Mg2Pd3Sn2 in R3m
functional: DFT (LDA)
average volume per atom: 17.7 Å³/atom

Ga2SeS in R3m, ε_[1-100] = -0.5%, uniaxial
functional: r2SCAN+D3(BJ)
average volume per atom: 22.9 Å³/atom

Ga3Al2P5 in I-4m2
functional: DFT-PBEsol
average volume per atom: 20.2 Å³/atom

Au2Ag3 in Immm
functional: SevenNet-l3i5 (machine-learned potential)
average volume per atom: 18.1 Å³/atom

NaBeAs in P63/mmc
functional: BEEF-vdW
average volume per atom: 19.2 Å³/atom
expt.: volume = 18.85 Å³/atom (diffraction)

Ti6Ga2N in P-3m1
functional: DFT-PBEsol
average volume per atom: 14.4 Å³/atom

SBr in Aea2, under an applied pressure of 6 GPa
functional: rVV10
average volume per atom: 22.6 Å³/atom
expt.: SBr (Aea2) at ambient pressure: volume = 30.02 Å³/atom (diffraction)

Pt3Au2 in P-3m1
functional: r2SCAN+SOC
average volume per atom: 16.1 Å³/atom

Pb2Cd2S3Te in Pm, +3% uniaxial strain along [010]
functional: DFT-PBEsol
average volume per atom: 29.6 Å³/atom

PbTa2O6 (lead metatantalate) in P4/mmm
functional: DFT-r2SCAN
average volume per atom: 13.9 Å³/atom

In6AlP7 in R3m
functional: GFN1-xTB (tight binding)
average volume per atom: 25.8 Å³/atom

Ga5P3As2 in Imm2
functional: GFN1-xTB (tight binding)
average volume per atom: 23.1 Å³/atom

Ta3NbCr8 in P-4m2
functional: PET-OMat-S (machine-learned potential)
average volume per atom: 13.9 Å³/atom

BaCaMo4O8 in Amm2
functional: DFT-r2SCAN
average volume per atom: 11.9 Å³/atom

Sr2Au2ZnSi5 in Amm2, ε_[100] = +1%, uniaxial
functional: r2SCAN+SOC
average volume per atom: 19.7 Å³/atom

InAl3SbAs3 in Pm
functional: DFT-PBEsol
average volume per atom: 25.6 Å³/atom

Sc4Au3In in R-3m, under an applied pressure of 3 GPa
functional: DFT-HSE06
average volume per atom: 19.6 Å³/atom

LiMgPtSb in F-43m
functional: DFT-r2SCAN
average volume per atom: 17.0 Å³/atom

Zn6S3Se2Te in P31m
functional: DFT-PBEsol
average volume per atom: 21.6 Å³/atom

PdTe2 (palladium ditelluride) in P-3m1, ε_[11-20] = +1%, uniaxial
functional: DFT-HSE06
average volume per atom: 24.5 Å³/atom
expt.: unstrained PdTe2 (P-3m1): volume = 23.90 Å³/atom (113 K, diffraction)

Li2ThGeSe3S in Pm
functional: DFT-r2SCAN
average volume per atom: 23.2 Å³/atom

AlBAs2 in P-4m2, biaxial ε∥ = -0.75%, (001) plane
functional: PBEsol+D3(BJ)
average volume per atom: 17.4 Å³/atom

CuO in P42/mmc
functional: DFT (LDA)
average volume per atom: 10.3 Å³/atom
expt.: CuO (C2/c): volume = 10.13 Å³/atom (diffraction)

hexagonal-diamond germanium in P6_3/mmc, biaxial ε∥ = +2.4%, (11-20) plane
functional: rSCAN
average volume per atom: 23.9 Å³/atom
expt.: unstrained Ge (Fd-3m): volume = 22.64 Å³/atom (298 K, diffraction)